Computed values

Ni2Y3LaSi6 [P6/mmm]
functional: GGA-PBE
cell length a: 7.996 Å
c-axis lattice parameter: 4.152 Å

V3Ti5Li4O16 [Cm]
functional: PBE+U
cell length a: 10.34 Å
cell length b: 5.942 Å
c-axis lattice parameter: 9.619 Å
conventional unit cell angle β: 90.00 degrees

TiWN2 [R-3m], at 4 GPa
functional: GGA-PBEsol
cell length a: 2.969 Å
c-axis lattice parameter: 14.97 Å
density ρ: 11.32 g/cm³
average nearest-neighbour interatomic distance: 2.103 Å
minimum distance from Ti to its nearest neighbors: 2.086 Å
distance from Ti to its farthest first-shell neighbor: 2.086 Å

AlTa8TiC6 [P-6m2], biaxially strained by +1.2% in the (0001) plane
functional: GGA-PBEsol
cell length a: 3.140 Å
c-axis lattice parameter: 24.32 Å
density ρ: 12.75 g/cm³
average nearest-neighbour interatomic distance: 2.284 Å
minimum distance from C to its nearest neighbors: 2.166 Å
distance from C to its farthest first-shell neighbor: 2.243 Å

alpha-Mn2O3 [Ia-3]
functional: GGA-PBEsol
cell length a: 9.382 Å
density ρ: 5.080 g/cm³
average nearest-neighbour interatomic distance: 1.917 Å
lab value: a = 9.411 Å (bixbyite, 298 K, X-ray diffraction), density 4.89 g/cm³ (α, 298 K)

VRb3F8 [P6_3mc]
functional: PBE+U
cell length a: 8.577 Å
c-axis lattice parameter: 6.698 Å

spinel Ni2MnO4
functional: PBE+U
cell length a: 8.391 Å

RuCuAl [I4mm]
functional: GGA-PBE
cell length a: 3.021 Å
c-axis lattice parameter: 8.747 Å
density ρ: 7.968 g/cm³
average nearest-neighbour interatomic distance: 2.560 Å

AlIn2P2As [Cm], uniaxial strain ε = +1% along [010]
functional: GGA-PBEsol
cell length a: 13.59 Å
cell length b: 4.141 Å
c-axis lattice parameter: 5.769 Å
density ρ: 4.440 g/cm³
average nearest-neighbour interatomic distance: 2.447 Å
minimum distance from Al to its nearest neighbors: 2.360 Å

α-GaLiO2
functional: GGA-PBEsol
cell length a: 2.916 Å
c-axis lattice parameter: 14.43 Å
density ρ: 5.094 g/cm³
average nearest-neighbour interatomic distance: 2.038 Å
minimum distance from O to its nearest neighbors: 2.004 Å
distance from O to its farthest first-shell neighbor: 2.138 Å
lab value: a = 2.911, c = 14.466 Å (powder); GaLiO2 (phase not stated): density 4187 kg/m³ (single crystal, orthorhombic 2mm)

FeCoGeSi [P21], +1.5% biaxial strain in the (001) plane
functional: GGA-PBE
cell length a: 4.612 Å
cell length b: 4.613 Å
c-axis lattice parameter: 4.519 Å
density ρ: 7.444 g/cm³
average nearest-neighbour interatomic distance: 2.333 Å
minimum distance from Si to its nearest neighbors: 2.309 Å

GeSi3C6 [Cm], biaxially strained by -2% in the (001) plane
functional: GGA-PBE
cell length a: 16.56 Å
cell length b: 2.765 Å
c-axis lattice parameter: 4.330 Å
density ρ: 3.951 g/cm³
average nearest-neighbour interatomic distance: 1.707 Å
minimum distance from Ge to its nearest neighbors: 2.155 Å

InCuO2 [P4mm], at a pressure of 3 GPa
functional: GGA-PBEsol
cell length a: 3.913 Å
c-axis lattice parameter: 3.016 Å
density ρ: 7.565 g/cm³
average nearest-neighbour interatomic distance: 2.056 Å
minimum distance from Cu to its nearest neighbors: 1.962 Å
distance from Cu to its farthest first-shell neighbor: 1.962 Å

Ge-I, at a pressure of 8 GPa
functional: GGA-PBEsol
cell length a: 5.496 Å
density ρ: 5.812 g/cm³
average nearest-neighbour interatomic distance: 2.380 Å
minimum Ge–neighbor distance d_min: 2.380 Å
lab value: Ge (diamond type, Fd-3m) at ambient pressure: density 5.35 g/cm³; Ge (diamond, Fd-3m) at ambient pressure: a = 5.658 Å (298 K)

BiAsN2F2 [C2/c]
functional: PBE+D3(BJ)
cell length a: 7.372 Å
cell length b: 12.06 Å
c-axis lattice parameter: 5.239 Å
density ρ: 6.301 g/cm³
average nearest-neighbour interatomic distance: 1.834 Å
conventional unit cell angle β: 127.7 degrees

TiZrPb2O6 [R3m], biaxially strained by +1.6% in the (0001) plane
functional: GGA-PBEsol
cell length a: 5.798 Å
c-axis lattice parameter: 13.99 Å
density ρ: 7.940 g/cm³
average nearest-neighbour interatomic distance: 2.062 Å
minimum distance from O to its nearest neighbors: 1.899 Å
distance from O to its farthest first-shell neighbor: 2.084 Å

CaAl2HfO6 [Imm2], at 3 GPa
functional: GGA-PBEsol
cell length a: 5.189 Å
cell length b: 7.369 Å
c-axis lattice parameter: 5.133 Å
density ρ: 6.235 g/cm³
average nearest-neighbour interatomic distance: 1.931 Å
minimum distance from Hf to its nearest neighbors: 2.058 Å

epsilon-ZrH2 [I4/mmm], at 4 GPa
functional: GGA-PBEsol
cell length a: 3.502 Å
c-axis lattice parameter: 4.247 Å
density ρ: 5.945 g/cm³
average nearest-neighbour interatomic distance: 2.048 Å
minimum distance from Zr to its nearest neighbors: 2.048 Å
distance from Zr to its farthest first-shell neighbor: 2.048 Å
lab value: ZrH2 (I4/mmm) at ambient pressure: density 5.61 g/cm³ (298 K); ZrH2 (tetragonal, I4/mmm) at ambient pressure: a = 3.519 Å (298 K, body-centred tetragonal cell)

RbK3SeS4 [R3m]
functional: GGA-PBE
cell length a: 9.446 Å
c-axis lattice parameter: 11.34 Å
density ρ: 2.330 g/cm³
average nearest-neighbour interatomic distance: 2.782 Å

TlCe3 [Pm-3m]
functional: GGA-PBEsol
cell length a: 4.710 Å
density ρ: 9.929 g/cm³
average nearest-neighbour interatomic distance: 3.330 Å
minimum distance from Tl to its nearest neighbors: 3.330 Å
distance from Tl to its farthest first-shell neighbor: 3.330 Å

Al4NiCoRu2 [R-3m], uniaxial strain ε = +2.4% along [0001]
functional: GGA-PBE
cell length a: 4.135 Å
c-axis lattice parameter: 20.84 Å
density ρ: 6.905 g/cm³
average nearest-neighbour interatomic distance: 2.528 Å
minimum distance from Co to its nearest neighbors: 2.526 Å
distance from Co to its farthest first-shell neighbor: 2.582 Å

Cd4Hg2STe5 [P3m1], +1% uniaxial strain along [0001]
functional: GGA-PBE
cell length a: 4.604 Å
c-axis lattice parameter: 22.81 Å
density ρ: 6.030 g/cm³
average nearest-neighbour interatomic distance: 2.799 Å
minimum distance from Cd to its nearest neighbors: 2.572 Å
distance from Cd to its farthest first-shell neighbor: 2.867 Å

InAgAu3 [P3m1], biaxially strained by +2% in the (0001) plane
functional: DFT-LDA
cell length a: 4.565 Å
c-axis lattice parameter: 5.464 Å
density ρ: 13.70 g/cm³
average nearest-neighbour interatomic distance: 2.698 Å
minimum distance from Au to its nearest neighbors: 2.664 Å
distance from Au to its farthest first-shell neighbor: 3.183 Å

SnGe4SeTe4 [R3m], +0.75% uniaxial strain along [0001]
functional: GGA-PBEsol
cell length a: 4.163 Å
c-axis lattice parameter: 52.77 Å
density ρ: 6.281 g/cm³
average nearest-neighbour interatomic distance: 2.834 Å
minimum distance from Te to its nearest neighbors: 2.832 Å
distance from Te to its farthest first-shell neighbor: 3.130 Å

AlGaAsSb [P3m1], at a pressure of 4 GPa
functional: GGA-PBEsol
cell length a: 4.081 Å
c-axis lattice parameter: 26.95 Å
density ρ: 5.014 g/cm³
average nearest-neighbour interatomic distance: 2.478 Å

Ga5NiLu3 [P-62m]
functional: GGA-PBE
cell length a: 6.789 Å
c-axis lattice parameter: 4.175 Å
density ρ: 9.289 g/cm³
average nearest-neighbour interatomic distance: 2.683 Å
minimum distance from Lu to its nearest neighbors: 2.770 Å
distance from Lu to its farthest first-shell neighbor: 3.562 Å

Cu2Fe2AsSb [P4mm]
functional: GGA-PBE
cell length a: 3.832 Å
c-axis lattice parameter: 6.178 Å
density ρ: 7.971 g/cm³
average nearest-neighbour interatomic distance: 2.571 Å

ZnMg3O4 [Pm-3m]
functional: GGA-PBEsol
cell length a: 4.228 Å
density ρ: 4.444 g/cm³
average nearest-neighbour interatomic distance: 2.114 Å
minimum Zn–neighbor distance d_min: 2.114 Å

CsAgO [I4/mmm]
functional: GGA-PBE
cell length a: 10.42 Å
c-axis lattice parameter: 6.297 Å
density ρ: 4.991 g/cm³
average nearest-neighbour interatomic distance: 2.393 Å
minimum distance from O to its nearest neighbors: 2.071 Å
distance from O to its farthest first-shell neighbor: 2.071 Å
lab value: a = 10.243, c = 6.168 Å; CsAgO (KAgO type, I-4): density 5.1 g/cm³ (directly measured density)

Ni2CoSi6 [Immm]
functional: r²SCAN
cell length a: 3.779 Å
cell length b: 5.334 Å
c-axis lattice parameter: 11.34 Å
density ρ: 5.008 g/cm³
average nearest-neighbour interatomic distance: 2.301 Å
minimum distance from Co to its nearest neighbors: 2.293 Å

IrRu2HfO8 [C2/m]
functional: GGA-PBE
cell length a: 9.274 Å
cell length b: 6.286 Å
c-axis lattice parameter: 4.659 Å
density ρ: 8.571 g/cm³
average nearest-neighbour interatomic distance: 1.987 Å
conventional unit cell angle β: 90.48 degrees

Mn2SSe [P-6m2], at a pressure of 10 GPa
functional: GGA-PBEsol
cell length a: 3.249 Å
c-axis lattice parameter: 5.740 Å
density ρ: 6.991 g/cm³
average nearest-neighbour interatomic distance: 2.324 Å
minimum distance from Mn to its nearest neighbors: 2.284 Å
distance from Mn to its farthest first-shell neighbor: 2.605 Å